{"formula": "Ca2Ni6P5", "sg": "I4/mmm", "case": "at 4 GPa", "xc": "DFT-PBEsol", "change in volume [%]": -2.568}
{"formula": "monoclinic CaCH₂O₃Cl", "sg": "C2/m", "case": "+1% (001) biaxial strain", "xc": "SevenNet-l3i5 (machine-learned potential)", "energy relative to the unstrained cell [meV/atom]": 0.866, "mean in-plane stress, positive in tension [GPa]": 1.131}
{"formula": "orthorhombic BAl₃P₂As₂", "sg": "Pmm2", "xc": "HSE06@PBE", "calculated band gap [eV]": 1.4}
{"formula": "tetragonal InAlO₂", "sg": "P4/mmm", "xc": "vdW-DF-cx", "volume [Å³ per atom]": 14}
{"formula": "monoclinic ZnV₂O₆", "sg": "C2", "case": "+2.4% (001) biaxial strain", "xc": "DFT (LDA)", "remark": "doubtful: this method may have relaxed the cell to another structure than the given one", "calculated smallest direct gap [eV]": 2.374, "experimental value": "unstrained ZnV2O6 (C2/m): smallest direct gap = 2.6 eV (powder, diffuse reflectance)"}
{"formula": "cubic HfO2", "sg": "Fm-3m", "xc": "DFT (LDA)", "volume [Å³ per atom]": 10, "experimental value": "volume = 11.15 Å³/atom (diffraction)"}
{"formula": "trigonal GeGa₂Sb₂S₇", "sg": "P3m1", "xc": "DFT-HSE06", "calculated band gap [eV]": 0.8}
{"formula": "HfSnSeSTe₂", "case": "freestanding sheet", "xc": "MACE-MPA-0 (machine-learned potential)", "mean in-plane Young's modulus of the sheet [N/m]": 36.87}
{"formula": "tetragonal CsRbSCl₆", "sg": "P4/nmm", "xc": "DFT-PBEsol", "calculated band gap [eV]": 2.2}
{"formula": "rhombohedral K₄PCl", "sg": "R3̄m", "xc": "DFT-PBEsol", "elastic constant C44 [GPa]": 6.29}
{"formula": "MoPt2-type VPt2", "sg": "Immm", "xc": "DFT-PBE", "volume [Å³ per atom]": 15, "experimental value": "volume = 14.39 Å³/atom (diffraction)"}
{"formula": "AlN", "case": "sheet", "xc": "DFT-PBE", "ionization energy [eV]": 5.2}
{"formula": "Zn2CdHgTe4", "sg": "P-42m", "xc": "DFT-PBE", "density [g/cm³]": 6.017, "mean distance to the nearest neighbour [Å]": 2.738, "lattice constant a [Å]": 6.386, "lattice constant c [Å]": 6.458, "mean distance from the Te site to its 4 nearest neighbours [Å]": 2.778}
{"formula": "trigonal SrCdZnAs₂", "sg": "P3m1", "xc": "DFT-PBE", "remark": "without LO-TO splitting", "highest zone-center phonon [cm⁻¹]": 176}
{"formula": "body-centered cubic Ni", "xc": "SevenNet-l3i5 (machine-learned potential)", "volume [Å³ per atom]": 11, "experimental value": "Ni (Fm-3m): volume = 10.94 Å³/atom (diffraction)"}
{"formula": "PtSe₂", "case": "freestanding sheet", "xc": "GFN1-xTB (tight binding)", "calculated band gap [eV]": 1.0}
{"formula": "tetragonal BaAl₂SnO₆", "sg": "P4/mmm", "xc": "RPBE", "remark": "doubtful", "density of states within about 0.2 eV of the Fermi level [states/eV per atom]": 0.145}
{"formula": "orthorhombic SnGeS₃Se", "sg": "Ima2", "case": "-1.5% (001) biaxial strain", "xc": "DFT-r2SCAN", "volume [Å³ per atom]": 22}
{"formula": "Zn3Ga2O6", "sg": "R3m", "xc": "TPSS", "hole mass (harmonic mean over directions) [m_e]": 0.905}
{"formula": "trigonal LaYO₃", "sg": "P3̄m1", "case": "-0.5% (101̄0) biaxial strain", "xc": "DFT-PBEsol", "energy relative to the unstrained cell [meV/atom]": 0.249, "mean in-plane stress, positive in tension [GPa]": -0.526}
{"formula": "orthorhombic GaAlAsP", "sg": "Pmm2", "case": "external pressure of 1.5 GPa", "xc": "GW (G0W0 from PBE)", "remark": "doubtful: the result may have an error that comes from the set-up or the analysis", "calculated smallest direct gap [eV]": 2.057}
{"formula": "B2 NiAl", "sg": "Pm-3m", "case": "+1.6% biaxial strain in the (110) plane, other dimensions held", "xc": "DFT-PBEsol", "lowest optical phonon at the zone centre (negative if imaginary) [cm⁻¹]": 273.4}
{"formula": "rutile SnO₂", "case": "-2% (110) biaxial strain", "xc": "HSEsol", "calculated smallest direct gap [eV]": 3.193, "experimental value": "unstrained SnO2 (P42/mnm): band gap = 3.59 eV"}
{"formula": "NiW2", "sg": "Fm-3m", "xc": "SevenNet-0 (machine-learned potential)", "remark": "without LO-TO splitting", "highest zone-center phonon [cm⁻¹]": 250}